Simulation summary

Calculations on Ba2YCoO5 [P21/c] with HSE yield a volume per atom of 16.6 A^3/atom.

With r²SCAN, we obtain for Al$_4$Ir$_3$Mn [Pmmm, no. 47] a volume per atom of 13.5 A^3/atom.

With r²SCAN, we obtain for IrAsSe [P213] a volume per atom of 17.8 A^3/atom.

With r2SCAN+rVV10, we obtain for LiGaGe [P63mc] a volume per atom of 16.9 A^3/atom. In the lab, LiGaGe (P63mc) shows a volume of 17.07 Å³/atom (diffraction).

Calculations on thorium nitride bromide [P4/nmm, no. 129] with r2SCAN+rVV10 yield a volume per atom of 21.2 A^3/atom.

With HSE06+D3, we obtain for wurtzstannite copper zinc germanium sulfide a volume per atom of 18.1 A^3/atom.

Calculations on BaO$_{12}$Sr$_3$Zr$_4$ [Pm, no. 6] with r²SCAN yield a volume per atom of 14.2 A^3/atom.

Calculations on MgNbPt$_2$ [Fm$\bar{3}$m, no. 225] with r²SCAN yield a volume per atom of 16.4 A^3/atom.

Calculations on Ga$_{11}$NiSe$_{30}$ [P1, no. 1] with r2SCAN+rVV10 yield a volume per atom of 24.9 A^3/atom.

Calculations on ordered Hf$_{0.5}$Ti$_{0.5}$O$_2$ [P2$_1$2$_1$2, no. 18] with r2SCAN+rVV10 yield a volume per atom of 11.2 A^3/atom.

With r²SCAN, we obtain for SSi$_3$Th$_4$ [I4/mmm, no. 139] a volume per atom of 26.8 A^3/atom.

Calculations on CPTi$_3$ [Cmcm, no. 63] with r²SCAN yield a volume per atom of 13.0 A^3/atom.

Calculations on corundum-type Mg$_4$O$_9$Ta$_2$ [P$\bar{3}$c1, no. 165] with r²SCAN yield a volume per atom of 10.7 A^3/atom. As measured, it has a volume of 10.82 Å³/atom (diffraction).

Calculations on Au$_8$Sn$_3$ [R$\bar{3}$c, no. 167] with r²SCAN yield a volume per atom of 19.6 A^3/atom.

Calculations on Hf$_3$OZn [Cmcm, no. 63] with r2SCAN+rVV10 yield a volume per atom of 16.0 A^3/atom.

Calculations on Ag$_3$O$_8$P$_2$Sc [C2/m, no. 12] with r2SCAN+rVV10 yield a volume per atom of 12.4 A^3/atom.